crystal	symmetry	system	theory	remark	result	experiment
NbIr2	Fd-3m	-	PET-OMat-S (machine-learned potential)	-	longitudinal sound velocity v_l (polycrystalline) 5.290 km/s; polycrystalline shear wave velocity 2.914 km/s; Debye temperature Θ_D from the average sound velocity 381.6 K	-
NaBaTeF	P4/nmm	-	PET-MAD-S 1.6+D3(BJ) (machine-learned potential)	-	atomic volume 26.9 Å^3/atom	-
LaSc2Si4	Immm	-	DFT (r2SCAN)	-	atomic volume 19.6 Å^3/atom	-
Al4N2PAs	Cm	-	hybrid DFT (HSE06)	doubtful: it includes the strain energy of another functional's geometry	ΔH_f -0.69 eV/atom	-
Ru3CuGa4	R-3m	8 GPa	DFT (r2SCAN)	-	D(E) averaged from about 0.2 eV below to about 0.2 eV above E_F 0.238 states/eV per atom	-
La2CuO4	Cmce	+1.5% uniaxial strain along [010]	DFT (r2SCAN)	-	distance from O to its farthest first-shell neighbor 2.728 angstrom; average Poisson strain -0.490 %	-
Ag2B2S2TeSe	C2	-	rev-vdW-DF2	-	ΔH_f -0.16 eV/atom	-
Zr2Ni2GeSb	I-42d	-	MACE-MPA-0 (machine-learned potential)	-	ΔH_f -0.75 eV/atom	-
RbKAgP	P21/m	-	SevenNet-l3i5 (machine-learned potential)	-	G_Hill 6.90 GPa; aggregate Young's modulus Y (VRH) 18.13 GPa; Voigt-Reuss-Hill Poisson ratio ν_VRH 0.315; longitudinal sound velocity v_l (polycrystalline) 2.698 km/s; polycrystalline shear wave velocity 1.402 km/s; Debye temperature Θ_D from the average sound velocity 148.4 K	-
Pt3In2	P63/mmc	-2% uniaxial strain along [1-100]	DFT (PBEsol)	doubtful	D(E) averaged from about 0.4 eV below to about 0.4 eV above E_F 0.215 states/eV per atom	-
TaCo2	Fd-3m	spin-restricted	hybrid DFT (HSE06)	-	calculated energy band gap 0.00 eV	-
awaruite (Ni3Fe)	-	(111)-plane biaxial strain: +4.5%	hybrid DFT (HSE06)	-	D(E) averaged from about 0.2 eV below to about 0.2 eV above E_F 0.157 states/eV per atom; spin polarization ratio near the Fermi energy 64.18 %; largest single-site spin moment (m_max) 3.594 Bohr magnetons; strain energy E_s 52.19 meV per atom; half-trace of the in-plane stress tensor (compression negative) 14.72 GPa	unstrained Ni3Fe (Pm-3m): ordered moment = 2.97 μB (for Fe, neutron diffraction)
nickeline (NiAs)	P63/mmc	(0001)-plane biaxial strain: +0.75%	DFT-LDA	without LO-TO splitting	ω_max(Γ) 302 cm^-1	-
Gd3O2F4	I4/mmm	-	DFT (r2SCAN)	-	lowest Γ-point phonon frequency excluding acoustic modes (imaginary reported as negative) 79.22 cm^-1	-
Rh2Cu3	R-3m	-	DFT (r2SCAN)	-	C33 332.2 GPa; C44 71.69 GPa; Voigt-Reuss-Hill Poisson ratio ν_VRH 0.309; longitudinal sound velocity v_l (polycrystalline) 5.528 km/s; polycrystalline shear wave velocity 2.907 km/s; Debye temperature Θ_D from the average sound velocity 416.2 K	-
HfWO4	C2/m	-	DFT (PBEsol)	-	atomic volume 13.3 Å^3/atom	-
Sr2PdO3	Immm	-	MACE-MPA-0 (machine-learned potential)	-	atomic volume 15.6 Å^3/atom	volume = 15.05 Å³/atom (diffraction)
Zr2Co4MgZn	Amm2	-	HISS	-	calculated energy band gap 0.00 eV	-
Li4NpO5	I4/m	-	PBEsol+SOC	-	largest single-site spin moment (m_max) 0.957 Bohr magnetons; maximum magnitude of the site-projected orbital moment 0.629 Bohr magnetons	-
Tl2NbO3F	I4mm	-	hybrid DFT (HSE06)	doubtful: the k-points may have missed a band edge, or a crossing of bands	calculated energy band gap 2.92 eV	-
PtAgF6	R-3	started as P-1	DFT (PBEsol)	-	ΔH_f -1.27 eV/atom	-
Zr3CP	Cmcm	-	r²SCAN+SOC	-	ΔH_f -1.21 eV/atom	-
CsInSe	P4/nmm	-	DFT-LDA	-	m_e* 0.39 m0	-
Be4CdTe5	P3m1	-	hybrid DFT (HSE06)	-	ΔH_f -0.44 eV/atom	-